- α-MoB, (1 1 0) surface plane, t_film = 6.6 Å: PBEsol work function 4.77 eV
- MoSi2-type AlAu2, (0 0 1) surface plane, t_film = 17.5 Å: PBEsol work function 4.97 eV
- Pb5S3Se2 in R-3m, (11-20) surface, 6.3 Å film: PBEsol work function 4.27 eV
- MnCu in R-3m, (11-20) surface plane, t_film = 9.0 Å: PBE (remark: not the ground state) work function 4.06 eV
- ordered Hf0.5Ti0.5N in P4/mmm, (1 1 0) surface plane, t_film = 4.4 Å: PBE work function 2.47 eV
- ordered WGe0.5Si1.5 in Amm2, (0 1 0) surface plane, t_film = 4.6 Å: PBEsol work function 4.67 eV
- Zr2CS MAX phase, (11-20) surface plane, t_film = 8.5 Å: r²SCAN work function 3.09 eV
- Cu3Sb, (100)-cut slab, about 9 Å thick, with silver in place of the outermost copper: LDA work function 4.62 eV
- Ag2PdSn in P3m1, (11-20) surface plane, t_film = 6.1 Å: PBEsol work function 4.33 eV
- Ca2CuO3, (001)-cut slab, about 12 Å thick, with magnesium in place of the outermost calcium: PBE work function 3.80 eV
- TaWS3Se, Br atom occupying a Se lattice site in a sheet, 25% Br-doped: r²SCAN (remark: doubtful) work function 5.46 eV
- Ni3Sn in P63/mmc, (0001) surface, 6.4 Å film: PBE work function 4.69 eV
- Fe3Ni2 in R-3m, (0001) surface, 4.1 Å film: LDA work function 4.53 eV
- NbMoS4, two-dimensional structure: PBEsol work function 6.05 eV
- NbVC in P21/m, (0 1 0) surface plane, t_film = 6.0 Å: optB88-vdW work function 3.76 eV
- Ta2MoCo9 in R-3m, (0001) surface plane, t_film = 6.1 Å: PBEsol work function 5.05 eV
- HfNbS4, two-dimensional structure, with +1% equibiaxial strain applied in the sheet plane: LDA work function 5.62 eV
- full-Heusler Co2CrSi, (1 1 0) surface plane, t_film = 6.0 Å: BLYP work function 4.10 eV
- Hf2CN in Pmmn, (010) surface, 6.9 Å film: PBE work function 2.84 eV
- face-centered cubic Rh, (1 1 0) surface plane, t_film = 10.7 Å: PBE work function 4.27 eV; vs measured: work function = 4.8 eV ((110) face)
- In in I4/mmm, (0 0 1) surface plane, t_film = 13.7 Å: PW91 work function 3.94 eV; vs measured: In (I4/mmm): work function = 4.1 eV (approximate)
- H2CdO2, P atom occupying an O lattice site in a sheet, 25% P-doped: PBE (remark: doubtful) work function 2.60 eV
- frohbergite (FeTe2), (0 1 0) surface plane, t_film = 6.1 Å: LDA (remark: doubtful) work function 4.96 eV
- MnP-type NiSi, (0 0 1) surface plane, t_film = 11.2 Å: r²SCAN work function 4.48 eV; vs measured: NiSi (Pnma): work function = 4.82 eV
- NiS in Fm-3m, (1 1 0) surface plane, t_film = 13.2 Å: PBE work function 4.93 eV
- TiSi2, (010) film, about 8 Å thick, with Al for the outermost Si: AM05 work function 4.31 eV
- BiPd in P63/mmc, (10-10) surface plane, t_film = 11.2 Å: PBE work function 4.20 eV
- GaN, (001)-cut slab, about 8 Å thick, with titanium in place of the outermost gallium: r²SCAN work function 2.15 eV
- B2 AlPd in Pm-3m, (110) surface, 10.8 Å film: PBE work function 4.73 eV
- Fe2PtNi9 in P-3m1, (0001) surface plane, t_film = 12.4 Å: PBE work function 5.04 eV
- TiVSi4 in P21/m, (0 1 0) surface plane, t_film = 3.6 Å: PBEsol work function 4.49 eV
- Ni3Sn4 in C2/m, (0 0 1) surface plane, t_film = 15.0 Å: r²SCAN work function 4.38 eV